Within GGA-PBE, tetragonal ZrOS (P4/nmm, tetragonal) (-3% [110] uniaxial strain, lateral dimensions fixed) (remark: without LO-TO splitting) is found to have a highest zone-center phonon of 600 cm⁻¹.
Within r²SCAN, ZnS (P63mc) (started as P63mc (form 1)) is found to have a formation energy of -0.98 eV per atom. As measured, ZnS (sphalerite, F-43m) has a formation enthalpy of -206.9 kJ/mol (298.15 K).
Within r²SCAN, FeNi (Pm-3m, cubic) is found to have a magnetic moment of 1.92 μB per atom. Experiment gives Fe0.5Ni0.5 (alloy, Fm-3m) a saturation moment per atom of 1.69 μB (experimental value quoted from Swartzendruber et al.).
Within GGA-PBEsol, Ag<sub>3</sub>LiS<sub>2</sub> (Ibam, orthorhombic) (-0.75% uniaxial strain parallel to [100]) is found to have a longest distance from Li to its first shell of neighbours of 2.419 Å.
Within GGA-PBEsol, CdZnS2 (P3m1) (+1% biaxial strain in the (0001) plane) is found to have a lattice constant a of 3.977 Å, a lattice constant c of 12.96 Å, a density of 4.524 g/cm³, a mean distance to the nearest neighbour of 2.395 Å, a shortest distance from S to its first shell of neighbours of 2.318 Å and a longest distance from S to its first shell of neighbours of 2.518 Å.
In6PN5 (P31m) was studied in GGA-PBE, where its calculated band gap equals 0.00 eV.
Cs2PdI6 (I4/mmm) (-1% biaxial strain parallel to (001)) was studied in MACE-MPA-0 (machine-learned potential), where its volume equals 44.1 Å³ per atom.
Within r²SCAN, TiRh (Pm-3m, cubic) (with the lattice vectors of TiCo) is found to have a calculated band gap of 0.00 eV. In experiments on unstrained TiRh (phase not stated), the band gap is 0 eV (a metal, no gap).
Ta2NbGe6 (C222) was studied in PBE+SOC, where its calculated band gap equals 0.00 eV.
Within MACE-MPA-0 (machine-learned potential), Fe<sub>2</sub>SnSi (P-6m2, hexagonal) is found to have a volume of 15.5 Å³ per atom.
Bi1 Nb1 Te2 (P-3m1) was studied in GGA-PBEsol, where its density of states within about 0.2 eV of the Fermi level equals 0.928 states/eV per atom and its mean Fermi velocity equals 3.481 10⁵ m/s.
Within GGA-PBEsol, CoPt<sub>2</sub>Ni (P3m1, trigonal) is found to have a formation energy of 0.02 eV per atom.
Sc<sub>2</sub>AlN<sub>3</sub> (C2/m, monoclinic) was studied in PET-OMAD-S (machine-learned potential), where its shear modulus (Hill average) equals 163.1 GPa, its Young's modulus (Hill average) equals 390.2 GPa, its Poisson's ratio (Hill average) equals 0.196, its longitudinal speed of sound in a polycrystal equals 10.06 km/s, its transverse speed of sound in a polycrystal equals 6.188 km/s and its elastic Debye temperature equals 933.7 K.
In<sub>2</sub>GaSbAs<sub>2</sub> (Imm2, orthorhombic) was studied in GGA-PBEsol (remark: without LO-TO splitting), where its highest zone-center phonon equals 245 cm⁻¹.
Within GGA-PBEsol, Cd2TeSe (P-4m2) (-3.6% biaxial strain in the (110) plane, other dimensions held) is found to have a hole mass (harmonic mean over directions) of 0.141 m_e, an energy relative to the unstrained cell of 28.57 meV/atom and a mean in-plane stress, positive in tension of -4.184 GPa.
Within GGA-PBE, PrFeB<sub>4</sub> (Pbam, orthorhombic) is found to have a volume of 10.4 Å³ per atom.
Within GGA-PBE, Cu<sub>2</sub>ZnSnS<sub>4</sub> (I-4, tetragonal) (+2% (001) biaxial strain) is found to have a volume of 20.8 Å³ per atom. Measurements on unstrained Cu2ZnSnS4 (I-4) find a volume of 20.02 Å³/atom (293 K, diffraction).
Mo3ReS5Se3 (P3m1) (+1.6% biaxial strain in the (0001) plane) was studied in DFT-LDA, where its largest spin moment on one atom equals 0.000 μB.
PbSn (P4/mmm, tetragonal) was studied in MACE-MPA-0 (machine-learned potential), where its formation energy equals 0.14 eV per atom.
Fe<sub>9</sub>CoPd<sub>2</sub> (P4/mmm, tetragonal) (+0.75% (001) biaxial strain) was studied in PET-OMat-S (machine-learned potential), where its volume equals 12.5 Å³ per atom.
Within PET-OMat-S (machine-learned potential), a 2D sheet of In<sub>2</sub>SeS (remark: without LO-TO splitting) is found to have a highest zone-center phonon of 258 cm⁻¹.
Within HSE, Pb<sub>2</sub>HfTiO<sub>6</sub> (P4mm, tetragonal) is found to have a calculated smallest direct gap of 3.464 eV.
Within PET-MAD-S 1.6 (machine-learned potential), Cd<sub>5</sub>S<sub>3</sub>Se<sub>2</sub> (R3m, rhombohedral) (-0.75% uniaxial strain parallel to [0001]) is found to have an energy relative to the unstrained cell of 0.270 meV/atom and a uniaxial stress, positive in tension of -0.433 GPa.
Within EAM (force field), Ni<sub>3</sub>Fe (R-3m, rhombohedral) (+2% biaxial strain in (0001), no Poisson relaxation) is found to have an energy relative to the unstrained cell of 10.23 meV/atom and a mean in-plane stress, positive in tension of 6.928 GPa.